{"compound": "Mn2CuLi3S4", "space_group": "I-42m", "method": "DFT-PBE", "average volume per atom [A^3/atom]": 18}
{"compound": "Sn2LiP2", "space_group": "R-3m", "method": "rev-vdW-DF2", "average volume per atom [A^3/atom]": 23}
{"compound": "InBi2O3I3", "space_group": "Pmmn", "method": "r²SCAN+rVV10", "average volume per atom [A^3/atom]": 24}
{"compound": "AuCaSrLi", "space_group": "F-43m", "method": "DFT-r2SCAN", "average volume per atom [A^3/atom]": 28}
{"compound": "Cu5NiLi3Ge3", "space_group": "P-6m2", "method": "DFT-r2SCAN", "average volume per atom [A^3/atom]": 13}
{"compound": "VGaO4", "space_group": "Fd-3m", "method": "DFT-r2SCAN", "average volume per atom [A^3/atom]": 12}
{"compound": "C7H5N3S2", "space_group": "P1", "method": "r²SCAN+D4", "average volume per atom [A^3/atom]": 14}
{"compound": "Cu2As", "space_group": "P4/nmm", "measured": "volume = 14.21 Å³/atom (diffraction)", "method": "DFT-r2SCAN", "average volume per atom [A^3/atom]": 14}
{"compound": "Fe2GeO4", "space_group": "Fd-3m", "measured": "volume = 10.63 Å³/atom (diffraction)", "method": "DFT-r2SCAN", "average volume per atom [A^3/atom]": 11}
{"compound": "LiAlSiTe4", "space_group": "I-4", "method": "r²SCAN+rVV10", "average volume per atom [A^3/atom]": 31}
{"compound": "Ba3BN3", "space_group": "P4/mmm", "method": "r²SCAN+rVV10", "average volume per atom [A^3/atom]": 21}
{"compound": "HgTlF3", "space_group": "R3c", "system": "nonmagnetic calculation", "method": "r²SCAN+rVV10", "average volume per atom [A^3/atom]": 16}
{"compound": "VKOF3", "space_group": "Cmc21", "method": "r²SCAN+rVV10", "average volume per atom [A^3/atom]": 15}
{"compound": "PrSbTe", "space_group": "P4/nmm", "method": "r²SCAN+rVV10", "average volume per atom [A^3/atom]": 30}
{"compound": "maxwellite-type NaFeSO4F", "method": "r²SCAN+U", "average volume per atom [A^3/atom]": 12}
{"compound": "Na3Li2Co3N3", "space_group": "P-62m", "method": "DFT-r2SCAN", "average volume per atom [A^3/atom]": 14}
{"compound": "FeMnO2", "space_group": "Pmc21", "method": "r²SCAN+U", "average volume per atom [A^3/atom]": 13}
{"compound": "Sr2HfGeO6", "space_group": "R-3", "method": "DFT-r2SCAN", "average volume per atom [A^3/atom]": 12}
{"compound": "TiFeH4", "space_group": "P4/mmm", "method": "DFT-PBEsol", "average volume per atom [A^3/atom]": 6}
{"compound": "half-Heusler IrTaGe", "method": "DFT-PBEsol", "average volume per atom [A^3/atom]": 18}
{"compound": "BiAgSe2", "space_group": "R-3m", "measured": "BiAgSe2 (P-3m1): volume = 24.80 Å³/atom (diffraction)", "method": "r²SCAN+rVV10", "average volume per atom [A^3/atom]": 25}
{"compound": "Tl2InGaTe4", "space_group": "I-42m", "method": "r²SCAN+rVV10", "average volume per atom [A^3/atom]": 32}
{"compound": "HgTlO", "space_group": "C2/m", "method": "r²SCAN+rVV10", "average volume per atom [A^3/atom]": 23}
{"compound": "EuGa2Al2", "space_group": "I4/mmm", "method": "DFT-r2SCAN", "average volume per atom [A^3/atom]": 20}
{"compound": "TlSbAs2O6", "space_group": "P-3m1", "method": "r²SCAN+rVV10", "average volume per atom [A^3/atom]": 19}
{"compound": "BiCaKI6", "space_group": "C2", "method": "vdW-DF-cx", "average volume per atom [A^3/atom]": 46}
{"compound": "Hf2CaN2Se2", "space_group": "R-3m", "method": "DFT-PBE", "average volume per atom [A^3/atom]": 18}
{"compound": "MnCO3", "space_group": "P6322", "measured": "MnCO3 (R-3c): volume = 10.32 Å³/atom (diffraction)", "method": "r²SCAN+U", "average volume per atom [A^3/atom]": 11}
{"compound": "Co5Li2F12", "space_group": "P-1", "method": "DFT-PBE", "average volume per atom [A^3/atom]": 12}
{"compound": "Li3PS4", "space_group": "P-43m", "method": "DFT-r2SCAN", "average volume per atom [A^3/atom]": 27}
{"compound": "AgCs2F6", "space_group": "Cmcm", "method": "DFT-r2SCAN", "average volume per atom [A^3/atom]": 19}
{"compound": "MnBeCl4", "space_group": "I-4", "method": "r²SCAN+U+rVV10", "average volume per atom [A^3/atom]": 23}